Simulation summary

We ran GFN1-xTB (tight binding) on hcp Rh [P63/mmc] (at 12 GPa) and found that its volume per atom is 13.6 Å³ per atom. In experiments on Rh (Fm-3m) at ambient pressure, the volume is 13.75 Å³/atom (diffraction). We ran hybrid DFT (HSE06) on cubic ordered Mg0.25Cd0.75Te [P-43m, No. 215] and found that its calculated bandgap energy is 1.94 eV. When cubic Sr2OsH6 [Fm-3m, No. 225] is calculated with r2SCAN+D3(BJ)-ATM, the calculated bandgap energy is 2.80 eV. When SeOF2 [P1] is calculated with MACE-MPA-0+D3(BJ) (machine-learned potential), the volume per atom is 17.7 Å³ per atom. Experimentally, SeOF2 (Pca21) has a volume of 16.44 Å³/atom (diffraction). When orthorhombic SnGe2N4 [Imma, No. 74] (ε_biax = +1% in the (010) plane) is calculated with hybrid DFT (HSE06), the calculated bandgap energy is 1.97 eV. We ran hybrid DFT (HSE06) on ScRhGa5 [P4/mmm] and found that its calculated bandgap energy is 0.00 eV. When orthorhombic TiNb2TaC4 [Pmmm, No. 47] is calculated with r2SCAN+D3(BJ)-ATM, the volume per atom is 10.9 Å³ per atom. When monoclinic BiRhI6 [C2, No. 5] is calculated with r2SCAN+D3(BJ), the frequency of the lowest Γ-point optical mode (negative values denote imaginary frequencies) is 18.74 cm^-1.